PBEsol gives HfTiZr4Sn4 (space group P4/m) (in the unit cell of HfTiZr4Ga4) a density of states within about 0.2 eV of the Fermi level of 0.829 states/eV per atom.
sX-LDA gives Na2CN2 (sodium carbodiimide) (space group C2/m) a calculated smallest direct gap of 4.193 eV.
Stillinger-Weber (force field) predicts that CdHgSTe (space group P3m1) (+0.5% biaxial strain in the (11-20) plane) has a lowest optical phonon at the zone centre (negative if imaginary) of 59.82 cm⁻¹.
PET-OMAD-S (machine-learned potential) predicts that CaIn2CdCl6 (space group R3) has an elastic constant C44 of 9.85 GPa, a Poisson's ratio (Hill average) of 0.369, a longitudinal speed of sound in a polycrystal of 3.189 km/s, a transverse speed of sound in a polycrystal of 1.451 km/s and an elastic Debye temperature of 160.7 K.
PBE+U predicts that Co3V4O6F6 (space group C2) has a largest spin moment on one atom of 2.750 μB.
MACE-MPA-0 (machine-learned potential) predicts that LaMgAl4 (space group F-43m) has a volume of 20.9 Å³/atom.
HSE06+D3(BJ) predicts that InSiTe3 (space group P-31m) has an onset of strong absorption (10 per μm) of 1.847 eV, a reflectance at 589 nm of 37.27 %, a refractive index at 589 nm of 3.905, an extinction coefficient at 589 nm of 0.917, a refractive index at 193 nm of 1.716 and an extinction coefficient at 193 nm of 2.601.
HSE06+D3 gives HfSn2S2Se4 (space group Cm) (+2.4% axial strain along [010] at fixed cross-section) a mean distance to the nearest neighbour of 2.629 Å, a shortest distance from Sn to its first shell of neighbours of 2.596 Å and a longest distance from Sn to its first shell of neighbours of 2.734 Å.
LDA predicts that Nb3TiN3 (space group Immm) has a formation energy of -1.46 eV/atom.
r2SCAN predicts that NbS (niobium(II) sulfide) (space group P-6m2) (+0.75% [1-100] uniaxial strain) has a volume of 15.7 Å³/atom. Experimentally, unstrained NbS (P-6m2) has a volume of 15.55 Å³/atom (diffraction).
BEEF-vdW gives Ba4TiSn2RuO12 (space group R-3m) (remark: doubtful: it includes the strain energy of another functional's geometry) a formation energy of -2.36 eV/atom.
r2SCAN predicts that FeCo2Al3 (space group P4/mmm) has a density of states within about 0.4 eV of the Fermi level of 0.496 states/eV per atom, a spin polarisation near the Fermi level of -47.02 % and a largest spin moment on one atom of 0.626 μB.
r2SCAN predicts that CoAu3Sn4 (space group P-3m1) has a volume of 21.0 Å³/atom.
rev-vdW-DF2 predicts that AuFeClBr3 (space group P1) has a volume of 29.4 Å³/atom.
LDA predicts that InAt (space group Fm-3m) has a calculated smallest direct gap of 0.807 eV.
PBEsol predicts that FeIr8 (space group I4/mmm) has a density of states within about 0.2 eV of the Fermi level of 0.929 states/eV per atom, a spin polarisation near the Fermi level of 7.98 %, a shear modulus (Hill average) of 226.9 GPa, a Young's modulus (Hill average) of 561.1 GPa, an elastic constant C11 of 685.0 GPa and an elastic constant C12 of 143.8 GPa.